DFT results

compound  symmetry  method  remark  calculated Eg [eV]  measured
NaTlF4  P3  r²SCAN+rVV10  -  2.96  -
AuAlF8  C2/m  HSE06  -  3.61  -
CdZnI4  P-3m1  r²SCAN+rVV10  -  0.67  -
Au2Ta4N3  P63/mmc  PBEsol  -  0.00  -
HoNi4Sn  F-43m  r2SCAN  4f levels left out  0.00  -
Sr4SnN4  P-1  evGW0  -  1.83  -
MgZn3TeS3  R3m  r²SCANh  -  1.50  -
KSn2Ge3  Amm2  r2SCAN  -  0.00  -
wollastonite-1A (CaSiO3)  -  r2SCAN  -  5.57  -
TiIr2  Cmmm  r2SCAN  -  0.00  -
L12 Ag3Au  Pm-3m  r2SCAN  -  0.00  -
Pr8CoV3O16(AsO4)4  I-42m  HSE06  4f levels left out  2.77  -
Rb3Bi2(PO4)3  C2/c  HSE06  -  5.25  -
Ca2ZnO3  Immm  HSE06  -  2.68  -
Ba2LuGa3O8  P4/mmm  G0W0 with spin-orbit coupling  -  2.41  -
HfSiO4  Cmcm  HSE06  -  4.93  HfSiO4 (amorphous): band gap = 6.0 eV
Cs2CaCl4  Pnma  HSE06  -  6.06  -
OsSeS  P213  r2SCAN  -  0.07  -
ZnSnP2  P-42c  r2SCAN  -  0.87  ZnSnP2 (chalcopyrite, I-42d): band gap = 1.45 eV
Li2HgCl4  Cmmm  DD-r²SCANH with spin-orbit coupling  -  4.98  -
ZnP2  Pna2_1  r2SCAN  -  1.66  ZnP2 (P43212): band gap = 2.1 eV (single crystal, indirect gap)
SiCl2  Pnma  DD-r²SCANH  -  3.96  -
Cd2SiO4  Pnma  HSE06  -  3.35  -
Rb4Nb4Mo3O14  P-6  G0W0 with spin-orbit coupling  -  1.96  -